DFT results

## NaBe₂BO₃F₂ (R3, no. 146)
hybrid DFT (HSE06) results
calculated band-gap energy: 8.57 eV

## NaBiS₂ (I4₁/amd, no. 141)
r²SCAN+rVV10 results
calculated band-gap energy: 1.00 eV
experimental value: NaBiS2 (alloy, Fm-3m): band gap 1.4 eV (nanostructure, optical absorption)

## Fe3PdB (Pm-3m)
DFT (r2SCAN) results
calculated band-gap energy: 0.00 eV

## PdIBr (Pc)
hybrid DFT (HSE06) results
calculated band-gap energy: 1.08 eV